Computed values

Q: What does DFT-HSE06 give for Sr2GdTaO6 [I4/m, tetragonal]?
A: The theoretical min. direct gap is 5.28 eV and the crystal density is 7.03 g cm⁻³.

Task: estimate the r2SCAN+rVV10 result for Li2HgCl4 [I-4, tetragonal].
Answer: magnetic moment per atom 0.00 μB/atom

Task: estimate the r2SCAN+U result for K2NaAlF6 [Fm-3m].
Answer: theoretical electronic band gap 8.19 eV

Q: What does r2SCAN+rVV10 give for CsLuSe2 [P63/mmc, hexagonal]?
A: The volume is 30.5 Å3/atom.

Q: What does DFT-HSE06 give for Tl2LuYTe4 [I-42m, tetragonal]?
A: The theoretical electronic band gap is 1.57 eV.

Task: estimate the HSE06+D3 result for ZrSiTe [P4/nmm].
Answer: volume 19.7 Å3/atom
In the lab, it shows a volume of 21.66 Å³/atom (295 K, diffraction).

Q: What does r2SCAN+rVV10 give for CsCa2Cl5 [I4/mcm, tetragonal]?
A: The formation energy per atom is -2.69 eV atom⁻¹.

Q: What does DFT-r2SCAN give for LiTi2In [I4/mmm, tetragonal]?
A: The volume is 17.8 Å3/atom.

Task: estimate the DFT-HSE06 result for WON [P21/c, monoclinic].
Answer: theoretical electronic band gap 0.00 eV

Task: estimate the r2SCAN+rVV10 result for PdSe2Cl6 [C2/c, monoclinic].
Answer: formation energy per atom -0.54 eV atom⁻¹

Task: estimate the DFT-r2SCAN result for CaAgAs [P-62m, hexagonal].
Answer: formation energy per atom -0.90 eV atom⁻¹

Q: What does DFT-r2SCAN give for VRu3H3 [P3m1, trigonal]?
A: The volume is 8.5 Å3/atom.

Task: estimate the DFT-HSE06 result for RuP3 [P-1, triclinic].
Answer: theoretical electronic band gap 1.48 eV

Task: estimate the DFT-r2SCAN result for CaRu2Si2 [I4/mmm, tetragonal].
Answer: formation energy per atom -0.78 eV atom⁻¹

Task: estimate the HSE06 (with PBE's spin-orbit coupling added) result for Rb2AgIrCl6 [Fm-3m, cubic] (gap: HSE06, wavelength: 589, thickness: 500).
Answer: theoretical difference between the minimum direct and fundamental band gaps including spin–orbit coupling 0.00 eV

Task: estimate the DFT-HSE06 result for ZnBe2N2 [I4/mmm, tetragonal].
Answer: theoretical electronic band gap 3.00 eV